First-principles data

| crystal | space group | case | functional | remark | result | measured |
|---|---|---|---|---|---|---|
| ordered Zr0.5Ti2.5N2 | C2/m | S_i defect | revTPSS | - | interstitial sulfur binding energy 1.34 eV; volume occupied by a single inserted S atom 12.2 Å^3; net cell magnetic moment change ΔM for one added S atom 0.00 μ_B | - |
| Ag2HgGeTe2S2 | C2 | - | r²SCAN | - | ε∞ (r2SCAN) 10.88 | - |
| AgZn2AlSe4 | I-4 | - | HSE06 | - | theoretical bandgap energy 2.14 eV | - |
| Sc3Se | Pnma | - | r²SCAN | - | theoretical bandgap energy 0.00 eV | - |
| half-Heusler BiPdDy | - | - | r²SCAN | 4f moments left out | magnetization M 0.00 μB/atom | - |
| Hg2CuBSe4 | I-4 | Al_i defect | a hydrogen-like model (on r2SCAN's band mass) | a hydrogen-like estimate | donor energy level below the bottom of the conduction band 0.00 eV; depth ΔE of the deepest defect level from the closer of Ec and Ev 0.02 eV | - |
| MgCd2Se3 | Imm2 | - | HSE06 | - | V/N 28.0 Å^3/atom | - |
| HfGa2O5 | Cmcm | - | r²SCAN | - | magnetization M 0.00 μB/atom | - |
| 2H-WS2 | P6_3/mmc | - | r2SCAN+D4 | - | V/N 18.2 Å^3/atom | volume 17.68 Å³/atom (diffraction) |
| Mg4GeN4 | P-1 | - | r²SCAN | - | G-modulus 90 GPa; tensile modulus 222 GPa | - |
| CdCuAgSiSe4 | Pc | - | r2SCAN+rVV10 | - | magnetization M 0.00 μB/atom | - |
| Sn3Y5 | P6_3/mcm | - | r2SCAN+rVV10 | - | G-modulus 50 GPa; tensile modulus 120 GPa | - |
| LaPt6Ga4 | P-6m2 | - | r²SCAN | - | E_form -0.87 eV/atom | - |
| SnHPO3 | Cc | - | r²SCAN | - | mass per unit volume 3.66 g cm⁻³; signed distance to the hull of all other phases (positive above) 1 meV per atom; crystal binding energy relative to isolated atoms 4.53 eV/atom | - |
| Zr8CO3 | C2/m | N_i defect | GGA-PBEsol | - | interstitial nitrogen binding energy 3.73 eV; volume occupied by a single inserted N atom -0.7 Å^3; net cell magnetic moment change ΔM for one added N atom 0.00 μ_B | - |
| ZrSn4O10 | P-1 | - | r²SCAN | - | bulk modulus B0 208 GPa | - |
| CuPt2 | Pnma | (203) facet | r²SCAN | - | vacuum work function 5.45 eV | - |
| Ti3CN2 | Immm | - | r²SCAN | - | G-modulus 208 GPa; tensile modulus 502 GPa | - |
| Zn2TaN3 | Cmc21 | - | a search for surface states (r2SCAN) | - | theoretical in-gap extent of unoccupied surface states below the bulk CBM 0.09 eV; theoretical extension of filled surface states into the gap from the valence band edge 0.07 eV; theoretical total extent of surface states into the band gap 0.16 eV | - |
| Ni7Mn | Fm-3m | - | r²SCAN | - | bulk modulus B0 205 GPa | - |
| CaHfTeO6 | P312 | - | r²SCAN | - | V/N 13.6 Å^3/atom | - |
| AlAu2Sc | Fm-3m | (110) facet | r2SCAN+rVV10 | - | specific surface energy 1.43 J/m² | - |
| Hf5ScN4 | C2/m | - | LDA | - | E_form -1.75 eV/atom | - |
| chalcopyrite AlCuTe2 | - | (110) facet | r²SCAN | - | semi-local DFT electron affinity (EA) 3.34 eV; ionisation energy I at the semilocal level 5.00 eV | - |
| IrTe2 | P-3m1 | - | r2SCAN+D4 | - | E_exf 45.3 meV/Å^2; exfoliation energy without dispersion correction 26.88 meV/Å^2 | - |
| Ni2LiS2 | P-3m1 | - | r²SCAN | - | theoretical bandgap energy 0.00 eV | - |
| ordered Mg0.5Cd0.25Zn0.25O | I-42m | - | diffusion Monte Carlo on cohesion (with LDA's fixed nodes, against r2SCAN) | - | ΔE_coh (DMC − DFT) -0.05 eV/atom | - |
| HfBa2O4 | I4/mmm | (001) facet | G0W0 from r2SCAN, with the vacuum from r2SCAN | - | depth of the G0W0 conduction band minimum below the vacuum level at the most stable surface -0.31 eV; ionisation energy of the most stable surface (G₀W₀) 5.02 eV | - |
| PdNi2Hf2 | P4/mbm | (001) facet | r²SCAN | - | H2O adsorption energy ΔE_ads in the molecular state from r2SCAN -0.97 eV | - |
| Al2Nb3TiC2 | P3m1 | - | r²SCAN | - | G-modulus 122 GPa; tensile modulus 297 GPa | - |
| Ni8Co3 | C2/m | (010) facet | r²SCAN | - | vacuum work function 4.79 eV | - |
| Ir3HfMg2 | Cmmm | - | r²SCAN | - | magnetization M 0.00 μB/atom | - |